{"compound": "Sc2InBN4", "space_group": "#6", "method": "WC", "V/N [Å³ per atom]": 12.3}
{"compound": "C", "space_group": "Fd-3m", "system": "+2.25% shear strain between [001] and [110]", "method": "N12", "remark": "without LO-TO splitting", "top zone-centre optical mode [cm-1]": 1321, "expt.": "unstrained C (diamond, Fd-3m): highest zone-centre phonon = 1332 cm⁻¹ (single crystal, Raman)"}
{"compound": "VAu3", "space_group": "#166", "method": "hybrid DFT (HSE06)", "calculated bandgap [eV]": 0.00}
{"compound": "BaSr2O3", "space_group": "#63", "method": "DFT (LDA)", "E_mix (ref. BaO and SrO, both P63/mmc) [meV/atom]": 16.22}
{"compound": "Ca4Zr3PbO12", "space_group": "#229", "method": "hybrid DFT (HSE06)", "V/N [Å³ per atom]": 14.0}
{"compound": "YAgIn5", "space_group": "P4/mmm", "method": "hybrid DFT (HSE06)", "formation energy from the elements [eV/atom]": -0.28}
{"compound": "Zr2AuAg", "space_group": "P4/mmm", "method": "PET-OMat-S (machine-learned potential)", "V/N [Å³ per atom]": 19.8}
{"compound": "Be4MgSe4Te", "space_group": "#44", "method": "hybrid DFT (HSE06)", "effective mass of electrons [m_0]": 0.40}
{"compound": "alpha-WO3", "space_group": "#129", "system": "(100) plane strained biaxially by -1.2%", "method": "PET-OMAD-S (machine-learned potential)", "V/N [Å³ per atom]": 13.7, "expt.": "unstrained WO3 (P4/nmm): volume = 13.83 Å³/atom (diffraction)"}
{"compound": "Al5N2PSbAs", "space_group": "Cm", "method": "hybrid DFT (HSE06)", "calculated bandgap [eV]": 0.00}
{"compound": "In3Al3P2Sb4", "space_group": "#156", "method": "DFT-PBEsol", "lowest ω_opt(Γ) (< 0 if imaginary) [cm-1]": 27.07}
{"compound": "CaPdAgSi2", "space_group": "#119", "method": "PET-OMAD-S (machine-learned potential)", "bulk modulus B [GPa]": 99}
{"compound": "RbKSe6", "space_group": "C2/m", "method": "DFT (r2SCAN)", "remark": "without LO-TO splitting", "top zone-centre optical mode [cm-1]": 365}
{"compound": "V2Pb", "space_group": "I4/mmm", "method": "hybrid DFT (HSE06)", "Debye temperature ΘD from the average sound velocity [K]": 311.4}
{"compound": "Mg3Pb3Se5Te", "space_group": "P3m1", "system": "on the lattice of Mg3Cd3Se5Te", "method": "DFT (r2SCAN)", "average distance from each atom to its closest neighbor [angstrom]": 2.625, "mean Pb-site bond distance (CN = 4) [angstrom]": 2.868}
{"compound": "KCdSbCl6", "space_group": "#149", "system": "(0001) plane strained biaxially by -1%", "method": "hybrid DFT (HSE06)", "calculated Eg^dir [eV]": 4.356, "strain energy per atom [meV/atom]": 0.690, "average in-plane stress (tensile positive) [GPa]": -0.343}
{"compound": "wurtzite ZnO", "space_group": "#186", "system": "(10-10) plane strained biaxially by +0.8%", "method": "DFT-PBEsol", "V/N [Å³ per atom]": 11.9, "expt.": "unstrained ZnO (P63mc): volume = 11.80 Å³/atom (diffraction)"}
{"compound": "AgAl5", "space_group": "P2/m", "method": "DFT-PBEsol", "DOS near EF (about ±0.2 eV) [states/eV per atom]": 0.362}
{"compound": "Sr2PbO4-type Cd2SnO4", "system": "[001], [010] shear strain component = +3.6%", "method": "PBEsol+D3", "lowest ω_opt(Γ) (< 0 if imaginary) [cm-1]": 73.95}
{"compound": "PtAg3", "space_group": "#221", "system": "under 2 GPa pressure", "method": "vdW-DF2", "remark": "without LO-TO splitting", "top zone-centre optical mode [cm-1]": 160}
{"compound": "K3Ta2SbO9", "space_group": "#164", "method": "GW (G₀W₀@HSE06)", "calculated bandgap [eV]": 5.08}
{"compound": "Zn2SnSe3S", "space_group": "Cm", "method": "hybrid DFT (HSE06)", "average distance d_avg from Se to the 3 nearest atoms [angstrom]": 2.499, "average distance d_avg from S to the 3 nearest atoms [angstrom]": 2.383}
{"compound": "Ti2WGe2Si4", "space_group": "C222", "method": "DFT-PBEsol", "remark": "without LO-TO splitting", "top zone-centre optical mode [cm-1]": 411}
{"compound": "MoN2", "space_group": "#194", "system": "uniaxial strain ε = +1.6% along [1-100]", "method": "PBEsol on HSE06 bands+SOC", "hole mobility at 300 K averaged over x, y and z [cm² V⁻¹ s⁻¹]": 5869, "hole mobility along the stress direction at 300 K [cm² V⁻¹ s⁻¹]": 5679, "average μh normal to the stress axis at 300 K [cm² V⁻¹ s⁻¹]": 5964}